First-principles data

crystal & space group & experimental value & functional & remark & result \\
\hline
PAt3 & R-3 & - & DFT-PBEsol & doubtful: it includes the strain energy of another functional's geometry & ΔEf -0.15 eV per atom \\
Be2Cd5Se2Te5 & R3m & - & hybrid DFT (HSE06) & doubtful: it includes the strain energy of another functional's geometry & ΔEf -0.50 eV per atom \\
Sn2Pb3MgSe6 & P3m1 & - & vdW-DF2 & - & volume 30.5 Å³ per atom \\
La3AsOS2 & C2/m & - & DFT (r2SCAN) & - & lattice constant a 20.29 Å; b-axis lattice constant 4.215 Å; c-axis length 8.484 Å; density 5.369 g cm⁻³; average nearest-neighbor distance 2.695 Å; interaxial angle β in the conventional cell 102.8 ° \\
La4BiS7 & P-4m2 & - & SevenNet-0 (machine-learned potential) & - & volume 24.6 Å³ per atom \\
ReFeCoGe & F-43m & - & DFT (LDA) & - & volume 11.9 Å³ per atom \\
In8RhLa2 & P4/mmm & - & DFT (r2SCAN) & - & near-Fermi-level density of states (DOS, window half-width ≈ 0.4 eV) 0.396 states/eV per atom \\
Bi6S2Se2Te5 & C2/m & - & rev-vdW-DF2 & - & volume 32.1 Å³ per atom \\
BaPt2Sb2 & I4/mmm & - & DFT (r2SCAN) & - & density 10.06 g cm⁻³; average nearest-neighbor distance 2.876 Å; lattice constant a 4.788 Å; c-axis length 11.10 Å; average distance from the Pt site to its 4 nearest neighbors 2.678 Å \\
RhRuZrMg & P4/nmm & - & BEEF-vdW & doubtful: it includes the strain energy of another functional's geometry & energy relative to the ordered F-43m structure -0.201 meV per atom \\
ZrIn2MgN4 & Pmm2 & - & HISS & - & computed lowest direct band-gap energy E_dir 2.487 eV \\
WCo2Si3 & P-4m2 & - & DFT-PBEsol & doubtful: the gap is so narrow that the bands may be crossed or inverted & computed lowest direct band-gap energy E_dir 0.484 eV \\
Mg2PN3 & Cmc21 & band gap 5.0 eV (powder, diffuse reflectance) & DD-r2SCANH & - & computed E_gap 6.14 eV \\
Zn2Al2Au2Sc3 & Cm & - & DFT (r2SCAN) & - & volume 18.0 Å³ per atom \\
HfZrTi2S4Se4 & C2/m & - & rev-vdW-DF2 & - & lattice constant a 24.37 Å; b-axis lattice constant 3.576 Å; c-axis length 6.188 Å; density 5.155 g cm⁻³; average nearest-neighbor distance 2.555 Å; interaxial angle β in the conventional cell 104.7 ° \\
GaNiHf & P-62m & - & DFT (r2SCAN) & - & near-Fermi-level density of states (DOS, window half-width ≈ 0.2 eV) 0.275 states/eV per atom \\